DFT results

calcium metagermanate garnet / r²SCAN / V/N 12.1 Å^3/atom; vs experimental value: CaGeO3 (Pnma): volume = 10.32 Å³/atom (diffraction)
bismuth oxide (P2_13, #198) / r²SCAN / V/N 19.1 Å^3/atom; vs experimental value: Bi2O3 (P-421c): volume = 16.88 Å³/atom (diffraction)
Y12Nb3MoO27N (P1) / HSE06 / V/N 13.2 Å^3/atom
Gd2 Ge1 O5 (P2_1/c, #14) / r²SCAN / V/N 13.7 Å^3/atom
Au5Ga6Al6Si (Cm) / r²SCAN / V/N 18.2 Å^3/atom
Ca2 Ni9 Zn8 (R-3m, #166) / r²SCAN / V/N 13.6 Å^3/atom
Al3 Br6 Sb1 (P2_1, #4) / r²SCAN / V/N 34.9 Å^3/atom
K1 N12 Si6 Ti1 W2 (P-62m, #189) / r²SCAN / V/N 11.9 Å^3/atom
Co2 Pb1 Sn1 Ta2 W2 (Pmma, #51) / r²SCAN / V/N 18.7 Å^3/atom
C3 N2 Sr1 Zr4 (R-3m, #166) / r²SCAN / V/N 13.7 Å^3/atom
O3 Pt1 Te1 (P2_1/m, #11) / vdW-DF-cx / V/N 15.2 Å^3/atom
NaZr7Si7Te7 (Fmmm) / r²SCAN / V/N 25.1 Å^3/atom